Experimentally, La2Hf2O7 (Fd-3m) has a linear thermal expansion coefficient of 8.76 10⁻⁶/K. pyrochlore LHO was studied in r2SCAN, quasi-harmonic to first order, where its mean linear thermal expansion coefficient at 300 K from r2SCAN equals 9.0 ppm/°C, its mean linear CTE (300–1000 K, r2SCAN) equals 10.0 ppm/°C, its mode-averaged Grüneisen parameter at 300 K calculated with the r²SCAN functional equals 1.97 and its α<sub>V</sub> B<sub>T</sub> (300 K, r²SCAN) equals 4.65 MPa/K.
In<sub>9</sub>Ag<sub>2</sub>Eu<sub>3</sub> (space group Immm) was studied in r2SCAN, quasi-harmonic to first order, where its mean linear thermal expansion coefficient at 300 K from r2SCAN equals 21.3 ppm/°C, its mode-averaged Grüneisen parameter at 300 K calculated with the r²SCAN functional equals 1.95 and its α<sub>V</sub> B<sub>T</sub> (300 K, r²SCAN) equals 3.13 MPa/K.
Within r2SCAN, quasi-harmonic to first order, Y4MnGa12 (space group Im-3m) is found to have a mean linear thermal expansion coefficient at 300 K from r2SCAN of 16.5 ppm/°C, a mean linear CTE (300–1000 K, r2SCAN) of 17.1 ppm/°C, a mode-averaged Grüneisen parameter at 300 K calculated with the r²SCAN functional of 1.80 and an α<sub>V</sub> B<sub>T</sub> (300 K, r²SCAN) of 3.87 MPa/K.
Sr6Mg23Cd (space group Fm-3m) was studied in r2SCAN, quasi-harmonic to first order, where its mean linear thermal expansion coefficient at 300 K from r2SCAN equals 18.3 ppm/°C, its mode-averaged Grüneisen parameter at 300 K calculated with the r²SCAN functional equals 1.15 and its α<sub>V</sub> B<sub>T</sub> (300 K, r²SCAN) equals 1.63 MPa/K.
Ta<sub>2</sub>ThCaO<sub>8</sub> (space group C2) was studied in r2SCAN, quasi-harmonic to first order, where its mean linear thermal expansion coefficient at 300 K from r2SCAN equals 9.2 ppm/°C, its mode-averaged Grüneisen parameter at 300 K calculated with the r²SCAN functional equals 1.54, its α<sub>V</sub> B<sub>T</sub> (300 K, r²SCAN) equals 3.76 MPa/K, its linear thermal expansion coefficient along the a axis at 300 K (r2SCAN) equals 2.7 ppm/°C, its r2SCAN lattice thermal expansion coefficient (1/b)(db/dT) at 300 K equals 12.5 ppm/°C and its c-axis CTE at 300 K (r2SCAN) equals 10.4 ppm/°C.
Within r2SCAN, quasi-harmonic to first order, Ni3Sb (space group Pmmn) is found to have a mean linear thermal expansion coefficient at 300 K from r2SCAN of 14.6 ppm/°C, a mean linear CTE (300–1000 K, r2SCAN) of 15.5 ppm/°C, a mode-averaged Grüneisen parameter at 300 K calculated with the r²SCAN functional of 2.52 and an α<sub>V</sub> B<sub>T</sub> (300 K, r²SCAN) of 8.00 MPa/K.
Fe4Al3 (space group I4/mmm) was studied in r2SCAN, quasi-harmonic to first order, where its mean linear thermal expansion coefficient at 300 K from r2SCAN equals 11.3 ppm/°C, its mean linear CTE (300–1000 K, r2SCAN) equals 12.4 ppm/°C, its mode-averaged Grüneisen parameter at 300 K calculated with the r²SCAN functional equals 1.57 and its α<sub>V</sub> B<sub>T</sub> (300 K, r²SCAN) equals 4.55 MPa/K.
Ti<sub>2</sub>LiN<sub>3</sub> (space group Immm) was studied in r2SCAN, quasi-harmonic to first order, where its mean linear thermal expansion coefficient at 300 K from r2SCAN equals 13.4 ppm/°C, its mean linear CTE (300–1000 K, r2SCAN) equals 15.3 ppm/°C, its mode-averaged Grüneisen parameter at 300 K calculated with the r²SCAN functional equals 2.62 and its α<sub>V</sub> B<sub>T</sub> (300 K, r²SCAN) equals 8.40 MPa/K.
Sc3HfIr8Al4 (space group Pm-3m) was studied in r2SCAN, quasi-harmonic to first order, where its mean linear thermal expansion coefficient at 300 K from r2SCAN equals 7.5 ppm/°C, its mean linear CTE (300–1000 K, r2SCAN) equals 8.0 ppm/°C, its mode-averaged Grüneisen parameter at 300 K calculated with the r²SCAN functional equals 1.89 and its α<sub>V</sub> B<sub>T</sub> (300 K, r²SCAN) equals 4.81 MPa/K.
Within r2SCAN, quasi-harmonic to first order, AlBe<sub>3</sub>CuO<sub>5</sub> (space group R3m) is found to have a mean linear thermal expansion coefficient at 300 K from r2SCAN of 5.2 ppm/°C, a mean linear CTE (300–1000 K, r2SCAN) of 7.9 ppm/°C, a mode-averaged Grüneisen parameter at 300 K calculated with the r²SCAN functional of 1.02 and an α<sub>V</sub> B<sub>T</sub> (300 K, r²SCAN) of 3.15 MPa/K.
ordered Ba₀.₅Ca₀.₅LaOF₃ (space group R3m, No. 160) was studied in r2SCAN, quasi-harmonic to first order, where its mean linear thermal expansion coefficient at 300 K from r2SCAN equals 16.6 ppm/°C, its mean linear CTE (300–1000 K, r2SCAN) equals 17.7 ppm/°C, its mode-averaged Grüneisen parameter at 300 K calculated with the r²SCAN functional equals 1.96 and its α<sub>V</sub> B<sub>T</sub> (300 K, r²SCAN) equals 4.43 MPa/K.
SnNi<sub>4</sub>Mg<sub>2</sub>Sb (space group P4/mmm) was studied in r2SCAN, quasi-harmonic to first order, where its mean linear thermal expansion coefficient at 300 K from r2SCAN equals 18.1 ppm/°C, its mode-averaged Grüneisen parameter at 300 K calculated with the r²SCAN functional equals 2.46 and its α<sub>V</sub> B<sub>T</sub> (300 K, r²SCAN) equals 6.77 MPa/K.
Ca2AlO4 (space group I4/mmm) was studied in r2SCAN, quasi-harmonic to first order, where its mean linear thermal expansion coefficient at 300 K from r2SCAN equals 13.1 ppm/°C, its mean linear CTE (300–1000 K, r2SCAN) equals 14.7 ppm/°C, its mode-averaged Grüneisen parameter at 300 K calculated with the r²SCAN functional equals 1.84 and its α<sub>V</sub> B<sub>T</sub> (300 K, r²SCAN) equals 5.39 MPa/K.
Within r2SCAN, quasi-harmonic to first order, Al<sub>3</sub>Re<sub>4</sub> (space group P4/nmm) is found to have a mean linear thermal expansion coefficient at 300 K from r2SCAN of 6.0 ppm/°C, a mean linear CTE (300–1000 K, r2SCAN) of 6.6 ppm/°C, a mode-averaged Grüneisen parameter at 300 K calculated with the r²SCAN functional of 1.68 and an α<sub>V</sub> B<sub>T</sub> (300 K, r²SCAN) of 4.39 MPa/K.
Within r2SCAN, quasi-harmonic to first order, Y2Ir3Al (space group R-3m) is found to have a mean linear thermal expansion coefficient at 300 K from r2SCAN of 8.9 ppm/°C, a mean linear CTE (300–1000 K, r2SCAN) of 9.4 ppm/°C, a mode-averaged Grüneisen parameter at 300 K calculated with the r²SCAN functional of 2.04 and an α<sub>V</sub> B<sub>T</sub> (300 K, r²SCAN) of 4.53 MPa/K.
In the lab, BeTe (F-43m) shows a linear thermal expansion coefficient of 7.66 10⁻⁶/K (300 K, handbook value). wurtzite beryllium telluride (space group P6<sub>3</sub>mc) was studied in r2SCAN, quasi-harmonic to first order, where its mean linear thermal expansion coefficient at 300 K from r2SCAN equals 8.3 ppm/°C, its mean linear CTE (300–1000 K, r2SCAN) equals 10.0 ppm/°C, its mode-averaged Grüneisen parameter at 300 K calculated with the r²SCAN functional equals 0.95 and its α<sub>V</sub> B<sub>T</sub> (300 K, r²SCAN) equals 1.43 MPa/K.